Computed values

the study of doping limits (r2SCAN, against HSE06's band edges) predicts that Tl<sub>6</sub>Si<sub>2</sub>O<sub>7</sub> in #147 has a p-type doping limit above the VBM of 0.20 eV.
DFT-HSE06 predicts that Sr2GeAs2TeO12 in C2/m has a calculated E<sub>g</sub> of 5.08 eV.
r2SCAN+rVV10 gives bismuth arsenide in #167 a density of 7.76 g/cm³, a formation energy ΔE<sub>cp</sub> relative to the most competing phases of 99 meV/atom, a cohesive energy (E<sub>coh</sub>) of 2.75 eV per atom and a DOS at E<sub>F</sub> of 0.12 per eV per atom.
DFT-HSE06 predicts that SrLaCuGaO<sub>5</sub> in #8 has a calculated minimum direct band gap of 3.72 eV and a calculated electronic band gap E<sub>g</sub> with SOC included of 2.99 eV.
DFT-r2SCAN gives a (110) slab of LaY<sub>5</sub>W<sub>4</sub>Sb<sub>2</sub>O<sub>24</sub> in #3 a surface energy of 0.91 J m-2.
DFT-r2SCAN predicts that Mn<sub>2</sub>Au<sub>2</sub>OS<sub>3</sub> in #187 (remark: the magnetic order is undecided) has a net spin moment of 0.00 μ_B/atom.
DFT-r2SCAN predicts that Na<sub>2</sub>CaTaAs<sub>3</sub> in #62 has a shear modulus μ of 19 GPa and a Young's modulus E of 48 GPa.
DFT-r2SCAN gives LaCuSb<sub>2</sub> in #129 a shear modulus μ of 15 GPa and a Young's modulus E of 41 GPa.
As measured, Ca3SiO (Pnma) has a band gap of 0.87 eV (powder, diffuse reflectance). DFT-HSE06 gives Ca<sub>3</sub>SiO in #15 a calculated minimum direct band gap of 1.23 eV.
DFT-r2SCAN gives NdZnAsO in #166 a density of 6.57 g/cm³ and a formation energy ΔE<sub>cp</sub> relative to the most competing phases of 35 meV/atom.
r2SCAN+rVV10 predicts that Sn2AsTe in P2/m has an enthalpy of formation of -0.12 eV per atom.
PET-MAD corrected by r2SCAN+U, by classical dynamics predicts that magnesium pyrovanadate in #12 (element: O, temperature: 1200, vacancies: 2) (remark: an upper limit) has a log10 O self-diffusivity (or upper limit) in MD simulations with a DFT-corrected force field at T = 1200 K and 2% O-site vacancy concentration of -8.49 cm²/s and a log₁₀ of the 1200 K O ionic conductivity σ (O vacancy fraction 2%, may be an upper limit) of -3.01 log₁₀ of S/cm.
DFT-r2SCAN gives a (10-10) slab of NaTlF<sub>4</sub> in #186 an ionization potential (semilocal DFT) of 9.47 eV and an electron affinity at the semilocal level of 6.27 eV.
DFT-r2SCAN gives CaCoNiSi<sub>2</sub> in #119 a volume of 15.1 Å^3/atom.
DFT-r2SCAN predicts that Ti3Re2AuHg in Cmmm has a volume of 16.3 Å^3/atom.
r2SCAN+rVV10 gives K<sub>3</sub>Bi<sub>2</sub>SbSe<sub>6</sub> in #12 a volume of 29.6 Å^3/atom.
DFT-r2SCAN predicts that HfFe<sub>6</sub>Ge<sub>6</sub> in #71 has a net spin moment of 0.00 μ_B/atom.
r2SCAN+rVV10 gives a hydrogen interstitial defect (H<sub>i</sub>) in half-Heusler LiMgSb in #216 a H binding energy (one added atom) of -1.63 eV, a change in cell volume induced by one extra hydrogen atom of 2.8 Å³ and a net spin moment change of the simulation cell after inserting one hydrogen atom of 0.96 μ_B.
r2SCAN+rVV10 predicts that AlGe<sub>2</sub>Se in #194 has a density of 4.38 g/cm³ and a cohesive energy (E<sub>coh</sub>) of 4.07 eV per atom.
DFT-r2SCAN predicts that a dilute Cu solute in Ti4WC4N in P63/mmc has a Cu solution enthalpy of 3.11 eV, a Cu solution enthalpy at saturation of 3.11 eV, a volume change per Cu solute atom of 1.1 Å³ and a ΔH<sub>sol</sub>(saturation) − ΔH<sub>sol</sub>(elemental reference) of 0.00 eV.
DFT-HSE06 gives MgBeAl<sub>2</sub>Si<sub>2</sub>N<sub>6</sub> in #8 a calculated minimum direct band gap of 6.13 eV.
Measurements on HfTiO4 (orthorhombic alpha-PbO2 type, disordered, Pbcn) find a formation enthalpy of -2034 kJ/mol, or -3.513 eV/atom (powder, 298 K, oxide-melt solution calorimetry with tabulated oxide enthalpies). DFT-r2SCAN gives HfTiO4 in P2/c (no spin) an enthalpy of formation of -3.54 eV per atom.
DFT-HSE06 gives BaBe(PO<sub>4</sub>)F in #14 a calculated minimum direct band gap of 7.79 eV.
rev-vdW-DF2 predicts that Tl<sub>2</sub>SrO<sub>2</sub> in #166 has an enthalpy of formation of -1.60 eV per atom.